First-principles data

SrLiTeF (#129) was studied in GGA-PBEsol, where its density equals 4.675 g/cm³, its mean distance to the nearest neighbour equals 2.619 Å, its lattice constant a equals 4.272 Å, its lattice constant c equals 9.388 Å and its mean distance from the Li site to its 8 nearest neighbours equals 2.882 Å.
Co<sub>2</sub>Al<sub>2</sub>Si (#164) was studied in MACE-MPA-0 (machine-learned potential) (remark: without LO-TO splitting), where its highest zone-center phonon equals 344 cm⁻¹.
MgGeO3 (P21/m) (at 4 GPa) was studied in DFT-LDA, where its theoretical band gap equals 3.2 eV. In experiments on MgGeO3 (Pbca) at ambient pressure, the optical gap is 5.68 eV (polycrystal, 295 K, diffuse reflectance).
C4H7I2NS2 (Cc) (at 2.5 GPa) was studied in DFT-LDA, where its hole mass (harmonic mean over directions) equals 2.006 m_e.
Pb<sub>2</sub>CdSSe<sub>2</sub> (#107) (+0.8% biaxial strain in the (001) plane) was studied in r²SCAN, where its volume equals 27 Å³ per atom.
Within r²SCAN, LuAsSb (#129) (remark: without LO-TO splitting) is found to have a highest zone-center phonon of 152 cm⁻¹.
Within HSE, Ta<sub>3</sub>Pd (#65) (at 8 GPa) is found to have a volume of 17 Å³ per atom.
Cu<sub>4</sub>CdSn (#12) was studied in r²SCAN, where its formation energy equals 0.1 eV per atom.
Within r²SCAN, VIn<sub>2</sub>AlO<sub>6</sub> (#146) is found to have a magnetic moment of 0.2 μB per atom.
Within GGA-PBEsol, GaAl4N5 (Imm2) (remark: without LO-TO splitting) is found to have a highest zone-center phonon of 777 cm⁻¹.
NbPt<sub>7</sub> (#225) was studied in GGA-PBEsol, where its theoretical band gap equals 0.0 eV.
Within HSE, Zr<sub>3</sub>TaAu<sub>8</sub> (#71) is found to have a theoretical band gap of 0.0 eV.
Within r²SCAN, Nd<sub>2</sub>Ru<sub>2</sub>Al (#71) (at 5 GPa) is found to have a density of states within about 0.2 eV of the Fermi level of 0.645 states/eV per atom, a spin polarisation near the Fermi level of 19.55 % and a largest spin moment on one atom of 2.799 μB.
Within DFT-LDA, Li<sub>4</sub>CdN<sub>2</sub> (#12) (+1.2% biaxial strain in the (0001) plane) is found to have a volume of 11 Å³ per atom.
Within r²SCAN+rVV10, MnVSe<sub>3</sub> (#11) (+1.5% biaxial strain in the (001) plane) is found to have a magnetic moment of 0.0 μB per atom.
Within rVV10, C<sub>4</sub>Te<sub>6</sub> (#14) (at 2 GPa) is found to have a lattice constant a of 6.336 Å, a lattice constant b of 7.428 Å, a lattice constant c of 11.12 Å, a density of 5.395 g/cm³, a mean distance to the nearest neighbour of 1.930 Å and a shortest distance from Te to its first shell of neighbours of 2.062 Å.
NbSn<sub>3</sub>SSe<sub>7</sub> (#156) was studied in r²SCAN+D3(BJ), where its density of states within about 0.4 eV of the Fermi level equals 0.207 states/eV per atom, its shear modulus (Hill average) equals 22.41 GPa, its Young's modulus (Hill average) equals 55.51 GPa, its elastic constant C11 equals 122.3 GPa, its elastic constant C12 equals 31.76 GPa and its elastic constant C13 equals 11.68 GPa.
Within GGA-PBEsol, Cu2HgSiSe2Te2 (Aem2) is found to have a volume of 25 Å³ per atom.
BaTeBr (Immm) was studied in PET-OMAD-S (machine-learned potential), where its volume equals 37 Å³ per atom.
InGaAl5P7 (R3m) (+2% biaxial strain in the (0001) plane) was studied in GGA-PBEsol, where its theoretical smallest direct gap equals 1.266 eV.
Ga<sub>6</sub>AlN<sub>2</sub>Sb<sub>5</sub> (#8) was studied in TASK, where its density of states within about 0.4 eV of the Fermi level equals 0.068 states/eV per atom.
FeAg<sub>3</sub>F<sub>7</sub> (#65) was studied in SevenNet-0 (machine-learned potential), where its lowest optical phonon at the zone centre (negative if imaginary) equals -47.69 cm⁻¹.
Within r²SCAN, BaCu<sub>3</sub>Si (#129) is found to have a density of states within about 0.2 eV of the Fermi level of 0.527 states/eV per atom.
A sheet of SnGeS2Se2 was studied in PET-OMat-S (machine-learned potential), where its lowest optical phonon at the zone centre (negative if imaginary) equals 69.78 cm⁻¹.